Computed values

formula & space group & system & theory & remark & result & measured \\
\hline
trigonal elemental selenium & - & +0.8% axial strain in the [11-20] direction & PBE+D4 & - & strain energy 0.089 meV atom⁻¹; applied uniaxial stress (σ > 0 for tension) 0.178 GPa & - \\
Sn2Si3CGe4 & R3m, No. 160 & at a pressure of 6 GPa & PET-OMAD-S (machine-learned potential) & - & volume per atom 20.0 Å³/atom & - \\
Al2B3N4Sb & Cm, No. 8 & - & DFT (PBEsol) & - & volume per atom 10.2 Å³/atom & - \\
yttrium orthoniobate (YNbO4) & I-4m2, No. 119 & ε_biax = +1.2% in the (100) plane & MACE-MPA-0 (machine-learned potential) & - & volume per atom 15.6 Å³/atom & unstrained YNbO4 (C2/c): volume = 12.36 Å³/atom (diffraction) \\
WC-type tantalum monoarsenide & - & ε_biax = -1.5% in the (0001) plane & DFT (PBE) & - & density of states within about 0.2 eV of the Fermi energy 0.127 states/eV per atom; strain energy 6.056 meV atom⁻¹; mean biaxial stress (tension positive) -3.646 GPa & - \\
Al6Se7 & P21/m & - & PET-OMat-S (machine-learned potential) & without LO-TO splitting & highest-frequency Γ mode without LO–TO splitting 414 cm⁻¹ & - \\
potassium niobium oxide (KNbO3) & Pm-3m, No. 221 & +2.4% axial strain in the [111] direction & PET-MAD-S 1.6 (machine-learned potential) & - & lowest optical-branch frequency at the BZ center (negative for an imaginary mode) -229.2 cm⁻¹ & - \\
WSeTe & - & isolated sheet, isotropic in-plane strain of +3% & Stillinger-Weber (force field) & without LO-TO splitting & highest-frequency Γ mode without LO–TO splitting 344 cm⁻¹ & - \\
zinc-blende SiGe & - & -2.25% equibiaxial strain in (001), other strain components zero & DFT (PBEsol) & without LO-TO splitting & highest-frequency Γ mode without LO–TO splitting 431 cm⁻¹ & Si0.5Ge0.5 (diamond-type random alloy, Fd-3m): highest zone-centre phonon = 490 cm⁻¹ (film, 300 K, Raman scattering) \\
MnZn4S5 & P3m1, No. 156 & - & DFT-LDA & - & largest on-site spin moment 4.437 Bohr magnetons & - \\
Al5P2As2Sb & I-4m2 & - & DFT (PBE) & doubtful & conduction-band effective mass 0.45 m_0 & - \\
Ca2SSe & P-6m2, No. 187 & - & DFT-LDA & - & volume per atom 28.3 Å³/atom & - \\
Tl2ClI & Amm2, No. 38 & ε_biax = -1.6% in the (001) plane & HSE06@PBE & - & calculated lowest direct bandgap 2.114 eV & - \\
Ti3C2Ta & P63/mmc & - & r2SCAN meta-GGA & - & volume per atom 13.0 Å³/atom & - \\
PdNi & P-3m1, No. 164 & - & DFT (PBEsol) & - & volume per atom 12.7 Å³/atom & - \\
YAg3 & Fm-3m, No. 225 & same cell size and shape as YCd3 & r²SCAN+rVV10 & - & density of states within about 0.2 eV of the Fermi energy 0.581 states/eV per atom; mean magnitude of the group velocity on the Fermi surface 6.365 10⁵ m/s & - \\